First-principles data

- Cs4K2SbP (P-6m2): PBEsol elastic modulus C33 23.22 GPa, elastic modulus C44 5.26 GPa, isotropic Poisson ratio (VRH) 0.291, polycrystalline longitudinal elastic wave velocity v_l 2.362 km/s, transverse sound velocity v_t of the polycrystalline aggregate 1.282 km/s, elastic Debye temperature θ_D 120.2 K
- Sr₂PtAuGa₁₂ (I4/mmm, tetragonal): PBEsol elastic modulus C33 116.6 GPa, elastic modulus C44 31.10 GPa, isotropic Poisson ratio (VRH) 0.330, polycrystalline longitudinal elastic wave velocity v_l 3.831 km/s, transverse sound velocity v_t of the polycrystalline aggregate 1.930 km/s, elastic Debye temperature θ_D 239.7 K
- RbLiZnTe₂ (I4̄m2, tetragonal): LDA elastic modulus C33 47.16 GPa, elastic modulus C44 15.79 GPa, isotropic Poisson ratio (VRH) 0.266, polycrystalline longitudinal elastic wave velocity v_l 3.268 km/s, transverse sound velocity v_t of the polycrystalline aggregate 1.846 km/s, elastic Debye temperature θ_D 204.1 K
- CaRuC (P4/nmm): HSE06 elastic modulus C33 71.72 GPa, elastic modulus C44 14.93 GPa, isotropic Poisson ratio (VRH) 0.234, polycrystalline longitudinal elastic wave velocity v_l 5.242 km/s, transverse sound velocity v_t of the polycrystalline aggregate 3.087 km/s, elastic Debye temperature θ_D 380.8 K
- Ba₄AsTe₂Br (I4/mmm, tetragonal): PBEsol elastic modulus C33 57.13 GPa, elastic modulus C44 10.66 GPa, isotropic Poisson ratio (VRH) 0.266, polycrystalline longitudinal elastic wave velocity v_l 3.235 km/s, transverse sound velocity v_t of the polycrystalline aggregate 1.828 km/s, elastic Debye temperature θ_D 177.5 K
- Sr₄PdCuZn₂ (P6̄m2, hexagonal): r2SCAN+D3(BJ) elastic modulus C33 29.04 GPa, elastic modulus C44 6.22 GPa, isotropic Poisson ratio (VRH) 0.333, polycrystalline longitudinal elastic wave velocity v_l 3.028 km/s, transverse sound velocity v_t of the polycrystalline aggregate 1.515 km/s, elastic Debye temperature θ_D 158.6 K
- LuCoC₂ (P4/nmm, tetragonal): PBEsol elastic modulus C33 420.6 GPa, elastic modulus C44 82.88 GPa, isotropic Poisson ratio (VRH) 0.272, polycrystalline longitudinal elastic wave velocity v_l 5.947 km/s, transverse sound velocity v_t of the polycrystalline aggregate 3.329 km/s, elastic Debye temperature θ_D 504.4 K; vs experimental value: LuCoC2 (orthorhombic CeNiC2-type, Amm2): Debye temperature 444 K (calorimetric, low temperature specific heat)
- Pd₉AuSn₂ (P4/mmm, tetragonal): PBEsol elastic modulus C33 220.1 GPa, elastic modulus C44 65.73 GPa, isotropic Poisson ratio (VRH) 0.390, polycrystalline longitudinal elastic wave velocity v_l 4.419 km/s, transverse sound velocity v_t of the polycrystalline aggregate 1.878 km/s, elastic Debye temperature θ_D 253.4 K
- Nb₂Mn₃Au (P6₃/mmc, hexagonal): r2SCAN elastic modulus C33 366.9 GPa, elastic modulus C44 84.54 GPa, isotropic Poisson ratio (VRH) 0.321, polycrystalline longitudinal elastic wave velocity v_l 5.882 km/s, transverse sound velocity v_t of the polycrystalline aggregate 3.017 km/s, elastic Debye temperature θ_D 417.3 K
- LaZnGe (P6₃/mmc, hexagonal): r2SCAN elastic modulus C33 122.3 GPa, elastic modulus C44 56.81 GPa, isotropic Poisson ratio (VRH) 0.199, polycrystalline longitudinal elastic wave velocity v_l 4.840 km/s, transverse sound velocity v_t of the polycrystalline aggregate 2.968 km/s, elastic Debye temperature θ_D 342.3 K
- YSc₄GaN₆ (P3m1, trigonal), lattice fixed to that of YSc₄InN₆: r2SCAN elastic modulus C33 381.8 GPa, elastic modulus C44 83.11 GPa, isotropic Poisson ratio (VRH) 0.271, polycrystalline longitudinal elastic wave velocity v_l 7.735 km/s, transverse sound velocity v_t of the polycrystalline aggregate 4.337 km/s, elastic Debye temperature θ_D 625.6 K
- La3Te4 (R-3m): r2SCAN+rVV10 elastic modulus C33 36.64 GPa, elastic modulus C44 9.31 GPa, isotropic Poisson ratio (VRH) 0.305